GFN1-xTB (tight binding) run on Ge1 Si1 [P3m1] finished: elastic constant C33 = 146.9 GPa, elastic constant C44 = 31.80 GPa, Poisson's ratio (Hill average) = 0.285, Vickers hardness (empirical estimate) = 5.813 GPa, longitudinal speed of sound in a polycrystal = 5.949 km/s, transverse speed of sound in a polycrystal = 3.261 km/s
revPBE+D3 run on Cd4S3Se [P3m1] finished: calculated smallest direct gap = 0.996 eV
rev-vdW-DF2 run on intermetallic TaMo [R-3m], +1.5% biaxial strain in the (0001) plane finished: volume = 17.0 Å³ per atom
PBEsol run on TiTaC2 (titanium tantalum carbide) [P4/mmm] finished: elastic Debye temperature = 720.4 K
PBEsol run on NbN (niobium nitride) [P63mc] finished: density of states within about 0.2 eV of the Fermi level = 0.291 states/eV per atom, mean Fermi velocity = 3.295 10⁵ m/s
MACE-MPA-0 (machine-learned potential) run on intermetallic Au3CuSn4 [P-3m1] finished: volume = 22.7 Å³ per atom
MACE-MPA-0 (machine-learned potential) run on MnCoSi (manganese cobalt silicide) [F-43m] finished: volume = 13.5 Å³ per atom [measured: MnCoSi (Pnma): volume 12.34 Å³/atom (diffraction)]
HSE06@PBE run on InAlO3 (indium aluminum oxide) [R32], +3% uniaxial strain along [1-100] finished: calculated band gap = 3.97 eV
PET-OMat-S (machine-learned potential) run on TaTiC (tantalum titanium carbide) [P3m1] finished: volume = 13.5 Å³ per atom
PBEsol run on YCuSe2 (yttrium copper selenide) [P21/c], +3% biaxial strain in the (100) plane, other dimensions held finished: mean distance to the nearest neighbour = 2.547 Å, shortest distance from Se to its first shell of neighbours = 2.432 Å, longest distance from Se to its first shell of neighbours = 2.625 Å
rev-vdW-DF2 run on MoReSe4 [P-6m2], at 1.5 GPa finished: change in volume = -3.386 %
GFN1-xTB (tight binding) run on body-centered cubic Nb, -1% biaxial strain in the (001) plane finished: volume = 18.9 Å³ per atom [measured: unstrained Nb (Im-3m): volume 18.56 Å³/atom (diffraction)]
revPBE run on Heusler Co2FeIn [Fm-3m] finished: mean Fermi velocity = 4.686 10⁵ m/s, largest spin moment on one atom = 2.849 μB
PBE+D3(BJ) run on CuAu-type GaInP2 finished: calculated smallest direct gap = 0.886 eV [measured: Ga0.5In0.5P (alloy, F-43m): band gap 1.9 eV (298 K, direct, disordered, lattice-matched to GaAs, spectroscopic ellipsometry)]
PBE+D3 run on 1T-SnSe2 [P-3m1], +3% uniaxial strain along [1-100] finished: volume = 26.8 Å³ per atom [measured: unstrained SnSe2 (P-3m1): volume 25.73 Å³/atom (diffraction)]
HSE06@PBE run on Cs2Sn2Cl5Br [Cmmm] finished: calculated band gap = 0.99 eV